orthorhombic Al$_4$P$_2$NSb [Pmm2, #25] by PBEsol → frequency of the lowest Γ-point optical mode (negative values denote imaginary frequencies) 70.29 cm^-1
hexagonal Na$_6$CTe [P$\bar{6}$m2, #187] by PBE (remark: doubtful: it includes the strain energy of another functional's geometry) → formation energy 0.18 eV atom⁻¹
cubic Si$_3$C$_5$ [P$\bar{4}$3m, #215] by LDA → theoretical bandgap 1.38 eV
monoclinic ZrGe$_3$Si$_2$N$_8$ [Pm, #6] by PBE → average of the 4 shortest interatomic distances from the Zr site 2.011 Å
orthorhombic RuPdSi$_2$ [Pmc2$_1$, #26] by PBE (remark: doubtful) → average DOS within approximately ±0.2 eV of the Fermi level 0.156 states/eV per atom
tetragonal GeZnO$_2$ [P4/nmm, #129], lattice fixed to that of SnZnO$_2$ by PBE → average DOS within approximately ±0.2 eV of the Fermi level 0.107 states/eV per atom
tetragonal titanium diselenide (TiSe$_2$) [P4$_2$/nmc, #137] by GFN1-xTB (tight binding) (remark: doubtful: it relaxed to a cell whose proportions differ from the given one's by over 8%) → cell volume per atom 19.5 Å^3/atom; vs measured: TiSe2 (P-3m1): volume = 21.60 Å³/atom (diffraction)
TiTaRu2 [P4/mmm], at 8 GPa by PBE → cell volume per atom 14.8 Å^3/atom